LaGaTe2 (R-3m); r²SCAN; magnetic moment per atom 0.00 μ_B/atom
TlInCl2 (P4mm); r²SCAN+rVV10; formation energy per atom -1.09 eV atom⁻¹
La2Fe14B (P42/mnm); r²SCAN; energy cost of the most favourable interchange of two atoms of different species 2.01 eV
rhombohedral Co₃V₂O₈ (cobalt vanadium oxide) (#166); r²SCAN+U; volume per atom 11.0 Å³/atom [lab value: Co3V2O8 (Cmce): volume 11.07 Å³/atom (diffraction)]